Calculated properties

Pt₃Cr in I4/mmm, tetragonal, spin-restricted / PBEsol / volume per atom 14.1 A^3/atom; vs measured: Pt3Cr (Pm-3m): volume 14.52 Å³/atom (diffraction)
Al₃PtCo₄ in P4mm, tetragonal / AM05 / total magnetic moment per atom 0.60 Bohr magnetons per atom